Simulation summary

Compound & Space group & Theory & Remark & Result & experiment \\
\hline
NaCuSe & P63/mmc & DFT-HSE06 & - & magnetic moment per atom 0.0 μ_B/atom & - \\
zircon-type yttrium chromate(V) & - & PBE+U & - & calculated E$_{gap}$ 0.4 eV & - \\
hollandite KCr$_4$O$_8$ & - & DFT-PBEsol & - & atomic volume 11 Å³ per atom & - \\
ordered CsBa$_{0.5}$Sr$_{0.5}$I$_3$ & C2/m & r2SCAN+rVV10 & - & theoretical density 4.28 g cm⁻³; energy above the lowest-energy combination of other phases 26 meV/atom; energy of cohesion 3.37 eV per atom & - \\
BaAgSF & P4/nmm & DD-r2SCANH with spin-orbit coupling & - & calculated E$_{gap}$ 3.3 eV & - \\
PbMg2O4 & Imma & DFT-r2SCAN & - & E$_f$ -2.1 eV per atom & - \\
Rb$_4$Ti$_3$F$_{12}$ & I4/mmm & r2SCAN+U & - & theoretical density 3.89 g cm⁻³; DOS at E$_F$ 0.523 per eV per atom & - \\
Pb7S2Br10 & Pm & r2SCAN+rVV10 & - & calculated E$_{gap}$ 2.2 eV & Pb7S2Br10 (P63/m): optical gap = 2.0 eV (single crystal, 298 K, approximate value, reflectance) \\
RbInSn & P4/nmm & DFT-r2SCAN & - & theoretical density 4.89 g cm⁻³; energy above the lowest-energy combination of other phases 14 meV/atom; energy of cohesion 2.45 eV per atom; DOS at E$_F$ 0.24 per eV per atom & - \\
SrEuZr$_2$O$_6$ & Cmmm & DFT-r2SCAN & the magnetic order is undecided & maximum local moment m$_{max}$ 6.77 μB; net magnetization 0.00 T; spin polarization ratio at the Fermi energy (absolute value) 0.0 %; FM stabilisation energy against the most favourable competing order -1 meV per magnetic atom & - \\
CaSiO(OH)$_3$Cl & P3 & r2SCAN+rVV10 & - & theoretical density 2.55 g cm⁻³; energy above the lowest-energy combination of other phases 183 meV/atom; energy of cohesion 4.70 eV per atom & - \\
Rb2AuRhBr6 & Fm-3m & HSEsol & - & magnetic moment per atom 0.0 μ_B/atom & - \\
La$_2$MgO$_2$Se$_2$ & P4$_2$/nmc & DFT-PBE & - & theoretical density 5.27 g cm⁻³; energy above the lowest-energy combination of other phases 35 meV/atom; energy of cohesion 5.63 eV per atom & - \\
Pb$_2$S$_4$O$_6$(SO$_4$) & C2 & DFT-PBE & - & theoretical density 4.12 g cm⁻³; energy above the lowest-energy combination of other phases 42 meV/atom; energy of cohesion 4.24 eV per atom & - \\
silicon diphosphate & P6$_3$/m & r2SCAN+rVV10 & - & atomic volume 11 Å³ per atom & SiP2O7 (P21/c): volume = 10.88 Å³/atom (diffraction) \\
TlSO3F & P21/m & rev-vdW-DF2 & - & calculated minimum direct band gap 4.84 eV & - \\
Lu$_5$Ni$_2$Sb & I4/mcm & DFT-r2SCAN & - & E$_f$ -0.6 eV per atom & - \\
calcite-type aluminium orthoborate & R$\bar{3}$c & DFT-PBEsol & - & atomic volume 8 Å³ per atom & volume = 7.91 Å³/atom (diffraction) \\
Co$_2$TaWTe$_2$ & R3m & r2SCAN+rVV10 & - & atomic volume 21 Å³ per atom & - \\
ZrTiBr4 & Pmn21 & DFT-HSE06 & - & calculated minimum direct band gap 0.87 eV & - \\
Tl$_6$SBr$_4$ & P4/mnc & DD-r2SCANH with spin-orbit coupling & - & calculated E$_{gap}$ 2.3 eV & - \\
GaVF$_6$ & R$\bar{3}$ & DFT-HSE06 & - & calculated minimum direct band gap 3.77 eV & - \\
Gd6OsBi2 & P-62m & r2SCAN+rVV10 & - & theoretical density 10.15 g cm⁻³; energy above the lowest-energy combination of other phases -30 meV/atom; energy of cohesion 5.02 eV per atom; DOS at E$_F$ 0.73 per eV per atom & - \\
K$_2$Sr$_2$W$_3$O$_{12}$ & C2 & DFT-r2SCAN & - & theoretical density 4.85 g cm⁻³; energy above the lowest-energy combination of other phases 96 meV/atom; energy of cohesion 5.93 eV per atom & - \\